Within GGA-PBE, Ba2ZrTiO6 in P4/mmm (pressure: 10 GPa) is found to have a cell length a of 4.074 Å, a length of lattice vector c of 8.081 Å, a volumetric mass density of 6.312 g/cm³, a nearest-neighbor distance averaged over all atoms of 2.160 Å, a minimum distance from Zr to its nearest neighbors of 2.037 Å and a largest Zr–ligand distance in the first coordination shell of 2.111 Å. Within r²SCAN, Ta3Ge5 in P4/mmm is found to have a cell length a of 4.290 Å, a length of lattice vector c of 7.289 Å, a volumetric mass density of 11.21 g/cm³ and a nearest-neighbor distance averaged over all atoms of 2.808 Å. LaCrTeO6 in P-31c was studied in PBE+U, where its cell length a equals 5.240 Å and its length of lattice vector c equals 10.45 Å. rock-salt zirconium nitride in Fm-3m was studied in GGA-PBE, where its cell length a equals 4.594 Å, its volumetric mass density equals 7.210 g/cm³ and its nearest-neighbor distance averaged over all atoms equals 2.297 Å. In experiments on it, a = 4.576 Å (cubic, powder) and the density is 7.09 g/cm³ (fcc). Within GGA-PBE, KNaH2Te2 in Pm is found to have a cell length a of 4.659 Å, a unit-cell parameter b of 5.412 Å, a length of lattice vector c of 7.012 Å, a volumetric mass density of 3.058 g/cm³, a nearest-neighbor distance averaged over all atoms of 2.157 Å and a cell angle beta (conventional cell) of 101.3 deg. Within GGA-PBE, CuInGeS4 in I-4 (biaxially strained by +2.4% in the (001) plane) is found to have a cell length a of 5.764 Å, a length of lattice vector c of 9.946 Å, a volumetric mass density of 3.811 g/cm³, a nearest-neighbor distance averaged over all atoms of 2.310 Å, a minimum distance from In to its nearest neighbors of 2.523 Å and a largest In–ligand distance in the first coordination shell of 2.523 Å. Experimentally, unstrained CuInGeS4 (tetragonal) has a density of 4.02 g/cm³ (directly measured). Mn2NiAuSb2 in R3m (biaxially strained by +1% in the (0001) plane) was studied in GGA-PBE, where its cell length a equals 4.397 Å, its length of lattice vector c equals 21.46 Å, its volumetric mass density equals 8.443 g/cm³, its nearest-neighbor distance averaged over all atoms equals 2.600 Å, its minimum distance from Au to its nearest neighbors equals 2.731 Å and its largest Au–ligand distance in the first coordination shell equals 2.831 Å. Ti2HfCN2 in Imm2 (uniaxial strain ε = +1% along [100]) was studied in GGA-PBEsol, where its cell length a equals 3.111 Å, its unit-cell parameter b equals 4.330 Å, its length of lattice vector c equals 9.216 Å, its volumetric mass density equals 8.407 g/cm³, its nearest-neighbor distance averaged over all atoms equals 2.140 Å and its minimum distance from Hf to its nearest neighbors equals 2.165 Å. Within GGA-PBEsol, ordered Hf0.5Ti0.5O in R-3m (pressure: 10 GPa) is found to have a cell length a of 2.855 Å, a length of lattice vector c of 17.08 Å, a volumetric mass density of 10.68 g/cm³, a nearest-neighbor distance averaged over all atoms of 2.146 Å, a minimum distance from Ti to its nearest neighbors of 2.112 Å and a largest Ti–ligand distance in the first coordination shell of 2.112 Å. ordered Sc0.6Ga0.4N in I4/mmm was studied in GGA-PBE, where its cell length a equals 3.141 Å, its length of lattice vector c equals 22.14 Å, its volumetric mass density equals 5.237 g/cm³, its nearest-neighbor distance averaged over all atoms equals 2.184 Å, its minimum distance from Sc to its nearest neighbors equals 2.174 Å and its largest Sc–ligand distance in the first coordination shell equals 2.303 Å. Within r²SCAN, ZrTi4Nb3N8 in R3m (pressure: 5 GPa) is found to have a cell length a of 3.047 Å, a length of lattice vector c of 60.32 Å, a volumetric mass density of 6.919 g/cm³, a nearest-neighbor distance averaged over all atoms of 2.139 Å, a minimum distance from Nb to its nearest neighbors of 2.191 Å and a largest Nb–ligand distance in the first coordination shell of 2.205 Å. zinc sulfide in P63mc (biaxially strained by -0.8% in the (11-20) plane) was studied in GGA-PBEsol, where its cell length a equals 3.772 Å, its length of lattice vector c equals 49.12 Å, its volumetric mass density equals 4.246 g/cm³, its nearest-neighbor distance averaged over all atoms equals 2.310 Å, its minimum distance from Zn to its nearest neighbors equals 2.309 Å and its largest Zn–ligand distance in the first coordination shell equals 2.317 Å. Experimentally, unstrained ZnS (16-layer polytype, P63mc) has a = 3.82, c = 50.08 Å (diffraction). Experimentally, unstrained ZnS (hexagonal, P63mc) has a density of 4.087 g/cm³ (298 K). ordered Hf0.5Zr0.5 in P-6m2 (biaxially strained by +2% in the (0001) plane) was studied in GGA-PBEsol, where its cell length a equals 3.232 Å, its length of lattice vector c equals 4.986 Å, its volumetric mass density equals 9.931 g/cm³, its nearest-neighbor distance averaged over all atoms equals 3.114 Å, its minimum distance from Zr to its nearest neighbors equals 3.114 Å and its largest Zr–ligand distance in the first coordination shell equals 3.232 Å. Within GGA-PBEsol, Fe3CoPtNi in P4mm (biaxially strained by -1% in the (001) plane) is found to have a cell length a of 2.614 Å, a length of lattice vector c of 10.27 Å, a volumetric mass density of 11.36 g/cm³, a nearest-neighbor distance averaged over all atoms of 2.472 Å, a minimum distance from Ni to its nearest neighbors of 2.470 Å and a largest Ni–ligand distance in the first coordination shell of 2.614 Å. Pt2Ni2GeSi3 in Pm (biaxially strained by +0.8% in the (100) plane) was studied in GGA-PBE, where its cell length a equals 5.349 Å, its unit-cell parameter b equals 3.560 Å, its length of lattice vector c equals 6.028 Å, its volumetric mass density equals 9.611 g/cm³, its nearest-neighbor distance averaged over all atoms equals 2.376 Å and its minimum distance from Ni to its nearest neighbors equals 2.317 Å. Bi2Sb2P3I3 in Cm (biaxially strained by -1% in the (001) plane) was studied in PBE+D3(BJ), where its cell length a equals 21.57 Å, its unit-cell parameter b equals 3.850 Å, its length of lattice vector c equals 7.294 Å, its volumetric mass density equals 6.256 g/cm³, its nearest-neighbor distance averaged over all atoms equals 2.716 Å and its minimum distance from Bi to its nearest neighbors equals 2.643 Å.